1T-PtS2, Pd incorporated on the Pt sublattice (Pd(Pt)), Pd doping level: 16.7%; DD-RSH-CAM; calculated widest band gap in the vicinity of the Fermi level 0.822 eV; calculated E_LUMO − E_HOMO 0.822 eV; vs lab value: undoped PtS2 (P-3m1): band gap 0.95 eV
AlAg2BSe4 in I-4, P incorporated on the Se sublattice (P(Se)), 1 out of 16; HSE06; calculated widest band gap in the vicinity of the Fermi level 1.970 eV; calculated E_LUMO − E_HOMO 0.000 eV
AgC4N3 in Ima2; DD-r2SCANH; calculated widest band gap in the vicinity of the Fermi level 6.016 eV; calculated E_LUMO − E_HOMO 6.016 eV
InGa3N4 in P-4m2, neutral Ga-on-In antisite, 32-atom cell; M06-SX; calculated widest band gap in the vicinity of the Fermi level 2.472 eV; calculated E_LUMO − E_HOMO 2.472 eV; vs lab value: InGa3N4 (alloy, P63mc): band gap 2.55 eV (film, 105 nm, 295 K, optical transmission)
ordered Si0.5Ge0.5 in Cmc21, Sb incorporated on the Ge sublattice (Sb(Ge)) (next to 3 Ge and 1 Si), 1 out of 18; OFR2; calculated widest band gap in the vicinity of the Fermi level 0.354 eV; calculated E_LUMO − E_HOMO 0.000 eV; vs lab value: Si0.5Ge0.5 (alloy, amorphous): optical gap 1.45 eV (film, hydrogenated a-Si,Ge:H, about 50 at.% Ge, glow discharge, Tauc plot)
zinc-blende GaP in F-43m, As substituting for Ga, 1 in 16; DD-r2SCANH; calculated widest band gap in the vicinity of the Fermi level 1.076 eV; calculated E_LUMO − E_HOMO 1.076 eV; vs lab value: undoped GaP (F-43m): band gap 2.26 eV (300 K)
Bi5SbS3Te6, As substituting for Te (site 2 of 6) in a sheet, 1 in 12; PBEsol; calculated widest band gap in the vicinity of the Fermi level 0.572 eV; calculated E_LUMO − E_HOMO 0.000 eV
Mg3GeSi4N8 in C2, neutral Si vacancy (site 1 of 3), 32-atom cell; WC (remark: doubtful); calculated widest band gap in the vicinity of the Fermi level 0.511 eV
ordered In0.25Al0.75P0.5As0.5 in R3m; r2SCAN; calculated widest band gap in the vicinity of the Fermi level 1.645 eV; calculated E_LUMO − E_HOMO 1.645 eV
ZnS in P3m1, Sc incorporated on the Zn sublattice (Sc(Zn)) (site 1 of 8), 1 out of 24; HSE06; calculated widest band gap in the vicinity of the Fermi level 3.151 eV; calculated E_LUMO − E_HOMO 0.000 eV; net spin magnetization integrated over the cell 1 μ_B; maximum site-projected spin moment 0.378 μ_B; vs lab value: undoped ZnS (zincblende, F-43m): band gap 3.54 eV (300 K, direct)
Ge4RuP4 in P1, As incorporated on the P sublattice (As(P)) (site 4 of 4), 1 out of 16; HSE06; calculated widest band gap in the vicinity of the Fermi level 1.899 eV; calculated E_LUMO − E_HOMO 1.899 eV
Al5InPAs5 in P3m1; HSE06; calculated widest band gap in the vicinity of the Fermi level 1.726 eV; calculated E_LUMO − E_HOMO 1.726 eV